Computed values

Q: What does PET-MAD-S 1.6 (machine-learned potential) give for t-hafnium oxide ((100) plane strained biaxially by -2.4%)?
A: The lowest optical phonon at the zone centre (negative if imaginary) is -79.08 cm⁻¹.

Task: estimate the PBE result for orthorhombic BaSi$_{6}$N$_{8}$ [Imm2] ((100) plane strained biaxially by -1%).
Answer: electron effective mass 1.12 m_e

Q: What does PBEsol give for monoclinic PdNbSi$_{2}$ [P2$_{1}$/m] (external pressure of 6 GPa)?
A: The volume is 14.4 Å³/atom.

Q: What does PBEsol give for CoNiCu [I4mm] (+1% uniaxial strain along [110])?
A: The mean transverse strain is -0.367 %.

Task: estimate the SevenNet-0 (machine-learned potential) result for tetragonal Ni$_{3}$Pt$_{3}$RuMn [P4mm] ((001) plane strained biaxially by +2%) (remark: doubtful: it relaxed to a cell whose proportions differ from the given one's by over 8%).
Answer: volume 13.2 Å³/atom

Q: What does SevenNet-l3i5 (machine-learned potential) give for monoclinic Pb$_{6}$SSe$_{5}$ [C2/m] (external pressure of 1 GPa)?
A: The volume is 29.0 Å³/atom.

Q: What does PBE+D3(BJ) give for trigonal AlGaNP [P3m1]?
A: The formation energy is -0.46 eV/atom.

Q: What does PET-OMAD-S (machine-learned potential) give for rhombohedral In$_{2}$Sc$_{3}$N$_{5}$ [R$\bar{3}$m]?
A: The lowest optical phonon at the zone centre (negative if imaginary) is 85.50 cm⁻¹.

Q: What does LDA give for trigonal Mo$_{2}$SSe$_{3}$ [P3m1] (remark: doubtful: it includes the strain energy of another functional's geometry)?
A: The formation energy is -0.82 eV/atom.

Q: What does PBE give for B2 CuTi?
A: The largest spin moment on one atom is 0.535 μB.

Q: What does PET-OMat-S (machine-learned potential) give for hexagonal nickel monosilicide [P6$_{3}$/mmc] (initial structure: NiAs type)?
A: The formation energy is -0.38 eV/atom.
Experimentally, NiSi (Pnma) has a formation enthalpy of -85.9 kJ/mol, or -0.445 eV/atom.

Task: estimate the PET-OMat-S (machine-learned potential) result for Sc2Fe17C3 [R-3m].
Answer: formation energy -0.09 eV/atom

Task: estimate the PBEsol result for CdVO3 [P4mm].
Answer: volume 11.9 Å³/atom
Experiment gives CdVO3 (Pnma) a volume of 13.39 Å³/atom (diffraction).

Task: estimate the PBE+D3 result for cubic Li$_{7}$NaO$_{4}$ [P$\bar{4}$3m].
Answer: calculated band gap 4.45 eV

Task: estimate the PBE+U result for tetragonal Gd$_{5}$B$_{8}$Si$_{2}$ [P4/mbm].
Answer: lattice constant a 7.293 Å and lattice constant c 8.253 Å

Q: What does PET-OMat-S (machine-learned potential) give for rhombohedral SnSi$_{6}$C$_{7}$ [R3m] ((0001) plane strained biaxially by +1%)?
A: The energy relative to the unstrained cell is 3.308 meV/atom and the mean in-plane stress, positive in tension is 4.598 GPa.

Q: What does PBE give for orthorhombic TaBiBa$_{2}$O$_{6}$ [Pmm2]?
A: The lowest optical phonon at the zone centre (negative if imaginary) is -29.91 cm⁻¹, the mean electronic relative permittivity is 4.617 and the long-wavelength refractive index (mean over directions) is 2.149.

Q: What does PET-OMAD-S+D3(BJ) (machine-learned potential) give for trigonal Hf$_{2}$N$_{2}$S [P$\bar{3}$m1] (remark: without LO-TO splitting)?
A: The highest zone-center phonon is 635 cm-1.

Task: estimate the PET-OMat-S (machine-learned potential) result for monoclinic NbLaBa$_{2}$O$_{6}$ [C2/m] ((010) plane strained biaxially by -0.75%).
Answer: volume 16.5 Å³/atom
Experimentally, unstrained NbLaBa2O6 (C2/m) has a volume of 15.61 Å³/atom (300 K, diffraction).

Q: What does PBEsol give for antiperovskite SnCa$_{3}$O?
A: The volume is 21.8 Å³/atom.
As measured, SnCa3O (Pm-3m) has a volume of 22.59 Å³/atom (diffraction).

Task: estimate the rev-vdW-DF2 result for rhombohedral Zn$_{3}$CS [R32].
Answer: formation energy 0.07 eV/atom

Q: What does PBEsol give for cubic TiSnBa$_{2}$O$_{6}$ [Fm$\bar{3}$m] (external pressure of 3 GPa)?
A: The static dielectric constant is 27.4.

Task: estimate the PBEsol result for monoclinic FePdCo$_{2}$ [P2$_{1}$/m] (-2.25% (001) biaxial strain, out-of-plane dimension fixed).
Answer: density of states within about 0.2 eV of the Fermi level 1.046 states/eV per atom, spin polarisation near the Fermi level -63.92 %, largest spin moment on one atom 2.498 μB and mean in-plane stress, positive in tension -11.40 GPa

Task: estimate the MACE-MPA-0 (machine-learned potential) result for cubic sodium oxide [Pn$\bar{3}$m] (remark: without LO-TO splitting).
Answer: highest zone-center phonon 436 cm-1